Al2PdPt2Zr3Mg (space group Amm2, No. 38), (010) surface plane, 18.6 Å film by r²SCAN → calculated electronic band gap 0.0 eV
PdAg (space group P-6m2), (11-20) surface, 4.2 Å film by r²SCAN → calculated electronic band gap 0.0 eV
NaBaBO3 (space group C2/m) by vdW-DF3-opt2 → calculated electronic band gap 3.9 eV
AlCu3Ag4 (space group R3m, No. 160), (11-20) surface plane, 4.2 Å film by HSE06 → calculated electronic band gap 0.0 eV
ordered Zr0.75Ti0.25S2 (space group R-3m, No. 166) by evGW0@r2SCAN → calculated electronic band gap 1.8 eV
InCu2Sb (space group Pmc21, No. 26) by HSE06 → calculated electronic band gap 0.0 eV
ZrS2Br2 (space group P-1, No. 2), sheet, 2 layers by HISS → calculated electronic band gap 2.8 eV
Pd2Ca3 (space group P4/mbm, No. 127), (100) surface plane, 15.4 Å film by r²SCAN → calculated electronic band gap 0.0 eV
MoHfGe (space group Pnma, No. 62), (001) surface plane, 4.1 Å film by r2SCAN+D3(BJ) → calculated electronic band gap 0.0 eV
Co4PdNi (space group P-6m2) by WC → calculated electronic band gap 0.0 eV
ordered Ga0.4Al0.6P0.8As0.2 (space group Imm2, No. 44), (010) surface plane, 7.8 Å film by r²SCAN → calculated electronic band gap 1.6 eV
VHf2S4Se2 (space group C2/m, No. 12) by HSE06+D3(BJ) (remark: doubtful) → calculated electronic band gap 0.5 eV
Ga4Ti2La (space group I4/mmm, No. 139), (100) surface plane, 13.7 Å film by PBEsol → calculated electronic band gap 0.0 eV
LaSb2 (space group P21/c), (010) surface, 10.9 Å film by HISS → calculated electronic band gap 0.0 eV; vs measured: bulk LaSb2 (Cmce): band gap = 0 eV (a metal, no gap)
MgHgZn2Te4 (space group I-42m) by evGW0@r2SCAN → calculated electronic band gap 2.1 eV
PtSrAs (space group P-6m2, No. 187), (11-20) surface plane, 6.4 Å film by HSEsol → calculated electronic band gap 0.0 eV; vs measured: bulk PtSrAs (P63/mmc): band gap = 0 eV (a metal, no gap)
MgBa3Ge2 (space group Ibam, No. 72) by LDA → calculated electronic band gap 0.0 eV
In5Sr (space group P6/mmm, No. 191), (11-20) surface plane, 10.3 Å film by HSE06 → calculated electronic band gap 0.0 eV
Sr2NiGe2 (space group C2/m), (010) surface, 4.3 Å film by HSE06 → calculated electronic band gap 0.0 eV
Al2CuPd6 (space group Fmmm, No. 69), (001) surface plane, 18.2 Å film by HSE03 → calculated electronic band gap 0.0 eV
barium silicofluoride (space group R-3m, No. 166) by r2SCAN+SOC → calculated electronic band gap 8.7 eV
Ga3Co4Hf2 (space group C2/m, No. 12), (001) surface plane, 7.8 Å film by PBEsol → calculated electronic band gap 0.0 eV
Sc4La2Ge3O2 (space group I4/mmm, No. 139), (101) surface plane, 8.4 Å film by LDA → calculated electronic band gap 0.0 eV
Ti5Ge (space group Cmmm, No. 65) by TM → calculated electronic band gap 0.0 eV
cobalt monoaluminide (space group P3m1, No. 156), (11-20) surface plane, 6.7 Å film by HSE06 → calculated electronic band gap 0.0 eV; vs measured: bulk CoAl (Pm-3m): band gap = 0 eV (metallic, no gap)
SrZrPI (space group R3m) by HSE12 → calculated electronic band gap 0.0 eV
Nb5Se4 (space group I4/m, No. 87), (101) surface plane, 9.7 Å film by HSEsol → calculated electronic band gap 0.0 eV; vs measured: bulk Nb5Se4 (I4/m): band gap = 0 eV (a metal, no gap)
PtSi, (100) film, about 8 Å thick by r²SCAN → calculated electronic band gap 0.0 eV
K2RbH2F (space group I4/mmm, No. 139) by HLE17 → calculated electronic band gap 5.4 eV
Sr2CuP2O8 (space group C2/m) by r²SCAN (remark: not the ground state) → calculated electronic band gap 1.4 eV
ordered In0.25Al0.75P (space group Pmm2, No. 25) by r²SCAN → calculated electronic band gap 1.8 eV
scandium orthoaluminate (space group P21/m, No. 11) by HSE12s → calculated electronic band gap 7.1 eV